| compound | space group | system | method | remark | result | experimental value |
|---|---|---|---|---|---|---|
| PdAu | I41/amd | (112) surface | r2SCAN | - | E_vac − E_F 5.30 eV | - |
| ZrFe3Ge2 | #191 | - | r2SCAN | - | net magnetization 0.00 Bohr magnetons per atom | - |
| Cu2MgSiSe3S | Pmn21 | (010) surface | r2SCAN | - | γ_surf 0.21 J/m² | - |
| NiAsO3 | #162 | element: O | r2SCAN+U | - | surface oxygen vacancy formation energy 1.08 eV | - |
| KSmF4 | #62 | - | G0W0 from r2SCAN | 4f levels left out | minimum over k of E_c(k) − E_v(k) in r2SCAN-based G0W0 11.63 eV; energy of the minimum direct gap above E_g in r²SCAN-based G₀W₀ 0.07 eV | - |
| MgCuZn(013) | #74 | - | r2SCAN | - | E_vac − E_F 4.12 eV | - |
| LaNiAl6 | #123 | - | r2SCAN | - | net magnetization 0.00 Bohr magnetons per atom | - |
| GaAl3N4 | Pm | start: r²SCAN | GW (G0W0 from r2SCAN) | - | computed energy band gap 5.56 eV | GaAl3N4 (alloy, P63mc): band gap = 5.2 eV (film, doped, 295 K, photoluminescence) |
| LiCaP | #62 | - | r2SCAN | - | lowest E_f (antisite pair) 1.34 eV | - |
| BiSc15In32O72 | #143 | - | HSE06 | - | computed band gap in the presence of spin-orbit coupling 2.66 eV | - |
| LaRh3B2 | P6/mmm | - | PBEsol | - | atomic volume 13.3 Å3/atom | volume = 13.63 Å³/atom (diffraction) |
| CuZr32Te31 | #8 | - | r2SCAN | - | incompressibility 90 GPa | - |